Computed values

compound & space group & system & functional & remark & result & experiment \\
\hline
trigonal MgRh$_{2}$Sn$_{2}$Y & P$\bar{3}$m1 & - & HSE06 hybrid DFT & - & calculated band gap 0.00 eV & - \\
orthorhombic Ge$_{4}$S$_{3}$Te & Amm2 & - & r2SCAN meta-GGA & doubtful: the gap is so narrow that the bands may be inverted & hole mass (harmonic mean over directions) 0.222 m_e & - \\
orthorhombic AgC$_{4}$P$_{3}$ & Ima2 & - & HSE06+D3(BJ) & doubtful & calculated band gap 0.42 eV & - \\
Fe5PtPdNi & Immm & - & DFT (PBEsol) & - & density 10.86 g/cm³; mean distance to the nearest neighbour 2.565 Å; lattice constant a 7.258 Å; lattice constant b 7.285 Å; lattice constant c 7.395 Å & - \\
hexagonal Al$_{3}$BCo$_{6}$Y$_{2}$ & P$\bar{6}$m2 & - & r2SCAN meta-GGA & - & formation energy -0.28 eV per atom & - \\
Hf2TaW6 & C2/m & - & DFT (PBEsol) & - & density of states within about 0.2 eV of the Fermi level 0.735 states/eV per atom; shear modulus (Hill average) 86.48 GPa; Young's modulus (Hill average) 232.1 GPa; Poisson's ratio (Hill average) 0.342; longitudinal speed of sound in a polycrystal 4.454 km/s; transverse speed of sound in a polycrystal 2.184 km/s & - \\
ScFe4Ga & F-43m & spins parallel & DFT (PBEsol) & - & net magnetic moment 1.02 μB per atom & - \\
monoclinic PtSe$_{3}$TaTe & Cm & - & r2SCAN+D3(BJ) & - & volume 23.5 Å³ per atom & - \\
tetragonal AsFeO$_{6}$Sr$_{2}$ & I4/m & ferromagnetic order & r2SCAN meta-GGA & - & mean electron effective mass 0.59 electron masses & - \\
rhombohedral BaCa$_{3}$Cu$_{2}$Pt$_{6}$ & R3m & - & r2SCAN meta-GGA & - & formation energy -0.81 eV per atom & - \\
tetragonal RuSn$_{2}$ & I4/mcm & -2.4% [100] uniaxial strain & DFT (PBEsol) & - & volume 19.0 Å³ per atom & unstrained RuSn2 (I4/mcm): volume = 19.37 Å³/atom (diffraction) \\
tetragonal AgY$_{4}$Zn & P4/mmm & - & DFT (PBEsol) & - & density of states within about 0.2 eV of the Fermi level 1.418 states/eV per atom & - \\
trigonal Al$_{2}$Co$_{2}$Sn & P$\bar{3}$m1 & - & PET-OMat-S (machine-learned potential) & - & volume 15.1 Å³ per atom & - \\
rocksalt indium monoarsenide & Fm$\bar{3}$m & under 1 GPa & vdW-DF-C09 & - & volume 23.1 Å³ per atom & InAs (F-43m) at ambient pressure: volume = 27.79 Å³/atom (diffraction) \\
monoclinic PS$_{4}$Sb$_{3}$Tl$_{4}$ & Cm & - & PET-OMat-S (machine-learned potential) & without LO-TO splitting & highest zone-center phonon frequency 329 cm⁻¹ & - \\
cubic LiRuSiTa & F$\bar{4}$3m & - & SG4 & - & elastic constant C44 140.4 GPa; Poisson's ratio (Hill average) 0.288; longitudinal speed of sound in a polycrystal 5.860 km/s; transverse speed of sound in a polycrystal 3.195 km/s; elastic Debye temperature 446.6 K & - \\
rhombohedral AlBr$_{6}$GaPb & R3 & -0.5% [11$\bar{2}$0] uniaxial strain & r2SCAN+D3(BJ) & - & volume 33.4 Å³ per atom & - \\
ilmenite-type calcium metastannate & - & +1.5% shear deformation between [1$\bar{1}$00] and [11$\bar{2}$0] & DFT (PBEsol) & - & calculated smallest direct gap 3.314 eV & - \\
tetragonal Al$_{3}$Co$_{2}$Ru & P4/mmm & - & r2SCAN meta-GGA & - & volume 12.1 Å³ per atom & - \\
NaCl-type neptunium monobismuthide & - & - & r2SCAN meta-GGA & - & net magnetic moment 1.99 μB per atom & - \\
monoclinic BiCdIn$_{3}$ & P2$_{1}$/m & - & HSE06 hybrid DFT & doubtful & density of states within about 0.2 eV of the Fermi level 0.399 states/eV per atom & - \\
tetragonal KP$_{6}$Rb & I422 & - & HSE06 hybrid DFT & - & calculated band gap 1.93 eV & - \\
cubic Cu$_{3}$Mg & Pm$\bar{3}$m & same cell size and shape as Cu$_{3}$Ag & r2SCAN meta-GGA & - & bulk modulus 110 GPa & - \\
cubic Ir$_{3}$Pt$_{4}$RhSc$_{4}$Zn$_{4}$ & P$\bar{4}$3m & - & SCAN+rVV10 & - & calculated band gap 0.00 eV & - \\